Computed values

rhombohedral BBrEu₂N₂ [R-3m, no. 166]
functional: r2SCAN
mean atomic volume: 20.8 Å^3/atom

trigonal As₃Au₂Li₇ [P-3m1, no. 164], no spin
functional: r2SCAN
mean atomic volume: 15.9 Å^3/atom

hexagonal B₄NpV [P6/mmm, no. 191]
functional: r2SCAN
mean atomic volume: 9.5 Å^3/atom

D03 Mg₃Y
functional: PBEsol
mean atomic volume: 23.9 Å^3/atom

rhombohedral Br₃I₃MoRb₃ [R3c, no. 161]
functional: r2SCAN+rVV10
mean atomic volume: 39.3 Å^3/atom

half-Heusler LuPtSb
functional: r2SCAN
mean atomic volume: 22.8 Å^3/atom

cubic potassium metaantimonate (KSbO₃) [Fd-3m, no. 227]
functional: r2SCAN+rVV10
mean atomic volume: 14.3 Å^3/atom
experimental value: KSbO3 (R-3): volume = 15.11 Å³/atom (diffraction)

VO [Cmc21]
functional: r2SCAN+U+rVV10
mean atomic volume: 10.0 Å^3/atom
experimental value: VO (Fm-3m): volume = 8.74 Å³/atom (diffraction)

trigonal BrCl₃La₄Sn₂ [P-3m1, no. 164]
functional: r2SCAN+rVV10
mean atomic volume: 31.6 Å^3/atom

triclinic Co₂Li₂O₁₁P₃ [P1, no. 1]
functional: r2SCAN
mean atomic volume: 12.3 Å^3/atom

orthorhombic LiO₄TiY [Pbcm, no. 57]
functional: r2SCAN
mean atomic volume: 11.4 Å^3/atom

cubic silver bismuthate (AgBiO₃) [Im-3, no. 204]
functional: r2SCAN
mean atomic volume: 14.1 Å^3/atom
experimental value: AgBiO3 (R-3): volume = 14.81 Å³/atom (diffraction)

hexagonal HTaV₂ [P6₃/mmc, no. 194]
functional: r2SCAN
mean atomic volume: 12.0 Å^3/atom

monoclinic Ba₂IrNiO₆ [C2/m, no. 12]
functional: r2SCAN+U
mean atomic volume: 13.7 Å^3/atom

tetragonal manganese(II) metavanadate (MnV₂O₆) [I4/mmm, no. 139]
functional: r2SCAN
mean atomic volume: 28.0 Å^3/atom
experimental value: MnV2O6 (C2/m): volume = 11.39 Å³/atom (diffraction)

rhombohedral chromium monoxide (CrO) [R-3m, no. 166]
functional: HSE06
mean atomic volume: 11.4 Å^3/atom

cubic Co₂FeMg [Fm-3m, no. 225]
functional: PBE
mean atomic volume: 12.3 Å^3/atom

monoclinic FeTe₃V [P2₁/m, no. 11]
functional: r2SCAN+rVV10
mean atomic volume: 26.0 Å^3/atom

rhombohedral AsCs₂F₇ [R-3, no. 148]
functional: r2SCAN
mean atomic volume: 20.0 Å^3/atom

monoclinic AuLuTe₂ [C2/m, no. 12]
functional: r2SCAN+rVV10
mean atomic volume: 34.8 Å^3/atom

hexagonal Ga₈Np₃ [P6/mmm, no. 191]
functional: r2SCAN
mean atomic volume: 22.1 Å^3/atom

Nb2O2F3 [C2/c]
functional: r2SCAN
mean atomic volume: 12.9 Å^3/atom
experimental value: volume = 12.79 Å³/atom (296 K, diffraction)

orthorhombic EuN₂Ti [Pmmn, no. 59]
functional: r2SCAN
mean atomic volume: 13.8 Å^3/atom

Na2Ni12As7 [P-6]
functional: r2SCAN
mean atomic volume: 13.4 Å^3/atom

Cs2AcBr5 [C2/c]
functional: r2SCAN+rVV10
mean atomic volume: 41.6 Å^3/atom

tetragonal AlAs₂CuNa₂ [P-4m2, no. 115]
functional: r2SCAN
mean atomic volume: 19.2 Å^3/atom

monoclinic FeMgNa₂O₄ [P2/c, no. 13]
functional: r2SCAN+U
mean atomic volume: 10.4 Å^3/atom

hexagonal LiN₂Os [P6₃/mmc, no. 194]
functional: r2SCAN
mean atomic volume: 9.5 Å^3/atom

trigonal Sb₂Sn₅Te₈ [P-3m1, no. 164]
functional: r2SCAN+rVV10
mean atomic volume: 32.3 Å^3/atom

trigonal CuGa₃Sc₂ [P3m1, no. 156]
functional: r2SCAN
mean atomic volume: 17.2 Å^3/atom

monoclinic Ca₃Fe₄O₁₂Ti [Cm, no. 8]
functional: r2SCAN
mean atomic volume: 10.6 Å^3/atom

orthorhombic beryllium orthosilicate (Be₂SiO₄) [Imma, no. 74]
functional: r2SCAN
mean atomic volume: 7.1 Å^3/atom
experimental value: Be2SiO4 (R-3): volume = 8.85 Å³/atom (diffraction)